First-principles data

Sc$_{2}$AgSi$_{2}$ (P4/mbm); r²SCAN; shear modulus: 68 GPa; Young's modulus: 167 GPa
Sr$_{2}$Ga$_{2}$S$_{5}$ (Pbca), wavelength: 213, thickness: 2000, diameter: 80, bias: 5, gap: HSE06, bands: semilocal; HSE06, with r²SCAN's spin-orbit correction; calculated band gap in the photodiode: 3.76 eV
zinc telluride; a thermal average over PBEsol's bands (fitted to HSE06's, with spin-orbit coupling); electrons' conductivity mass on HSE06's bands: 0.125 mₑ; holes' conductivity mass on HSE06's bands: 0.477 mₑ
Tm$_{13}$In$_{2}$ (C2/m); r²SCAN+rVV10 (remark: 4f moments left out; the magnetic order is undecided); largest atomic moment: 0.20 μB; magnetisation: 0.00 T; size of the spin polarisation at Fermi level: 0.00 %; lead of parallel spins over the best other order: -4 meV per magnetic atom
BaMgSb2 (I4/mmm); r²SCAN+rVV10; density: 5.25 g/cm³; energy above competing phases: 8 meV/atom; cohesive energy: 3.34 eV/atom; states at Fermi level: 0.16 per eV per atom
Cu$_{2}$In$_{2}$Se$_{3}$S (C2); r²SCANh; calculated band gap: 0.81 eV; vs expt.: CuInSe1.5S0.5 (alloy, I-42d): band gap = 1.1 eV (film, 295 K, optical transmission)
D022 titanium trialuminide (I4/mmm), spin-orbit: if heavy; r²SCAN; logarithmic mean energy of the phonons that couple in r2SCAN, with any correction for spin-orbit coupling: 30.7 meV; product of λ and the phonons' mean square energy in r2SCAN, with any correction for spin-orbit coupling: 192 meV²
C$_{6}$O$_{3}$N$_{6}$(120) slab (P2$_{1}$2$_{1}$2$_{1}$); r²SCAN+rVV10; surface energy: 0.07 J/m²
Mn$_{3}$Co$_{20}$B$_{6}$ (Fm$\bar{3}$m); r²SCAN; formation energy: -0.13 eV per atom
Mo$_{3}$Se$_{4}$ (R$\bar{3}$); r²SCAN; volume: 22.2 Å³ per atom; vs expt.: volume = 21.06 Å³/atom (diffraction)
LaGeBO5 (P31); HSE06; formation energy: -2.67 eV per atom
spinel ZnGa2O4 (Fd-3m); r²SCAN; shear modulus: 87 GPa; Young's modulus: 228 GPa; vs expt.: Young's modulus = 227 GPa (polycrystal)
Pd$_{21}$Ge$_{8}$ (I4$_{1}$/a); Meep, on r²SCAN; wire-grid extinction ratio at 248 nm: 22.2 dB; wire-grid transmittance at 248 nm: 44 %
vanadium pentoxide (P4/n); r²SCAN+rVV10, harmonic; lowest optical phonon at Γ (negative if imaginary) by r2SCAN: 105 cm⁻¹; highest phonon at Γ without the LO shift by r2SCAN: 1019 cm⁻¹; lowest phonon among the waves that double the cell (negative if imaginary) by r2SCAN: 70 cm⁻¹; most imaginary phonon (negative, or 0 if there is none) by r2SCAN: 0 cm⁻¹; top of the phonon spectrum by r2SCAN: 1071 cm⁻¹; mean phonon frequency by r2SCAN: 413 cm⁻¹; vs expt.: V2O5 (layered V2O5 (PDF 41-1426), Pmmn): highest zone-centre phonon = 996 cm⁻¹ (powder, operando Raman spectroscopy)
AgCuZnSiTe$_{4}$ (I$\bar{4}$); r²SCAN+rVV10; lattice thermal conductivity along a at 300 K by the Boltzmann equation in r2SCAN: 2.97 W/(m K); lattice thermal conductivity along b at 300 K by the Boltzmann equation in r2SCAN: 2.97 W/(m K); lattice thermal conductivity along c at 300 K by the Boltzmann equation in r2SCAN: 2.34 W/(m K); free path beyond which half of the heat is carried at 300 K by the Boltzmann equation in r2SCAN: 69.1 nm; mean lattice thermal conductivity with one isotope of each element at 300 K by the Boltzmann equation in r2SCAN: 2.80 W/(m K); share of the heat-carrying phonons' scattering that is by four-phonon collisions at 300 K by the Boltzmann equation in r2SCAN: 18.0 %
Sr$_{2}$Bi$_{2}$O$_{5}$ (P2$_{1}$/m); r²SCAN; volume: 19.0 Å³ per atom
Sc$_{2}$Zr$_{3}$Ge$_{4}$ (Pnma); r²SCAN; density: 6.09 g/cm³; energy above competing phases: 30 meV/atom; cohesive energy: 5.41 eV/atom; states at Fermi level: 0.55 per eV per atom
MgSnP$_{2}$(110) slab (I$\bar{4}$2d); r²SCAN+rVV10; ionization energy: 5.68 eV
Rb$_{5}$CuO$_{2}$S (P4/mmm), plane: (1 0 0), donors: 10, acceptors: 10, bias: 0.3, share: 20; Kwant, on bands from HSE06's form (at 20% exact exchange) with spin-orbit coupling (remark: or more); tunnelling resistance at zero bias: 5 log₁₀ of Ω cm²
strontium azide (Fddd), wavelength: 589; HSE06 with independent particles, at 589 nm; refractive index at 589 nm, if that lies below the direct gap, on HSE06's bands: 1.88; birefringence at 589 nm, if that lies below the direct gap, on HSE06's bands: 0.639
Y$_{5}$InTe$_{4}$ (I4/m); r²SCAN+rVV10; density: 6.07 g/cm³; energy above competing phases: -4 meV/atom; cohesive energy: 4.85 eV/atom; states at Fermi level: 0.37 per eV per atom
CdGa$_{2}$Se$_{3}$ (C2/m); r²SCAN; magnetic moment: 0.00 μB per atom
Sc$_{5}$SiTe$_{4}$ (R$\bar{3}$m), element: Te; r²SCAN+rVV10, harmonic; lowest optical phonon at Γ (negative if imaginary) by r2SCAN: 63 cm⁻¹; highest phonon at Γ without the LO shift by r2SCAN: 316 cm⁻¹; lowest phonon among the waves that double the cell (negative if imaginary) by r2SCAN: 31 cm⁻¹; most imaginary phonon (negative, or 0 if there is none) by r2SCAN: 0 cm⁻¹; top of the phonon spectrum by r2SCAN: 333 cm⁻¹; mean phonon frequency by r2SCAN: 165 cm⁻¹
antifluorite magnesium germanide; r²SCAN's bands fitted to HSE06's (with spin-orbit coupling); band gap of the bands used, in HSE06 with spin-orbit coupling: 0.44 eV